Calculations on CCl2Se4 in #33 with DFT (LDA) yield a volume of 23.1 Å³ per atom.
Calculations on hcp nickel (uniaxial strain ε = +1.5% along [0001]) with DFT-PBEsol yield a calculated band gap of 0.00 eV. Measurements on unstrained Ni (Fm-3m) find a band gap of 0 eV (a metal, no gap).